DFT results

Compound; Symmetry; System; Theory; Remark; Result; experimental value
C14 zirconium dialuminide; -; neutral Al vacancy defect (v(Al)) (site 2 of 2), 36-atom supercell; LAK; -; mean density of states in a window of roughly ±0.4 eV centred on E_F 0.450 states/eV per atom; -
MoSSe; Pnma, orthorhombic; 2D form, 3 monolayers; rVV10; -; cleavage energy 0.5 J m⁻²; -
magnesium metasilicate; -; (100) surface slab, thickness ≈ 12 Å, indices referred to the ordered cell, S substituted for the outermost O; HSEsol; -; E_vac − E_CBM 3.0 eV; -
titanium mononitride; P6_3/mmc, hexagonal; O incorporated on the N sublattice (O(N)), 1 out of 18; LDA; doubtful: it includes the strain energy of another functional's geometry; substitutional energy -2.0 eV; -
ordered W0.5Mo0.5Te2; -; Sb incorporated on the Mo sublattice (Sb(Mo)) in a sheet, 1 out of 6; r2SCAN+rVV10; doubtful; work function Φ 4.8 eV; -
Cu3Al2; -; (001) film, about 10 Å thick ({103} on the underlying tetragonal axes), with In for the outermost Al; PBE; doubtful; mean density of states in a window of roughly ±0.2 eV centred on E_F 0.322 states/eV per atom; -
MnAl2O4 spinel; Fd-3m; -; AM05; -; largest on-site spin moment 4.327 μB; ordered moment = 3.7 μB (spinel, for Mn, neutron diffraction)
K4Ag2NbVS8; F222, orthorhombic; -; MS2; doubtful: it includes the strain energy of another functional's geometry; enthalpy of mixing ΔH_mix from the Fddd end members K2AgVS4 and K2AgNbS4 0.884 meV/atom; -
SnSSe; R3m, rhombohedral; neutral Se-on-Sn antisite defect (Se(Sn)) (site 2 of 2), 24-atom supercell; HSEsol; -; "theoretical widest DOS gap near the Fermi level E_F 1.126 eV; theoretical energy gap between occupied and unoccupied states 1.126 eV"; SnSSe (alloy, P-3m1): band gap = 1.59 eV (nanostructure, diffuse reflectance)
Y2AlSi2; Immm, orthorhombic; Ga incorporated on the Si sublattice (Ga(Si)), 16.7% Ga doping; PW91; -; mean density of states in a window of roughly ±0.4 eV centred on E_F 0.513 states/eV per atom; -
InGaAlAs3; P3m1, trigonal; -; PET-OMat-S (machine-learned potential); -; "G_H 32.63 GPa; Young's modulus (Voigt–Reuss–Hill average) 82.11 GPa; elastic stiffness c11 104.0 GPa; elastic stiffness c12 34.94 GPa; elastic stiffness c13 28.26 GPa; elastic stiffness c33 118.5 GPa"; -
PdNiSi4; R-3m, rhombohedral; neutral Ni vacancy defect (v(Ni)), relative to the pure elements, supercell of 24 atoms; MACE-MPA-0 (machine-learned potential); doubtful: it relaxed to a cell whose proportions differ from the given one's by over 8%; formation enthalpy 1.9 eV; -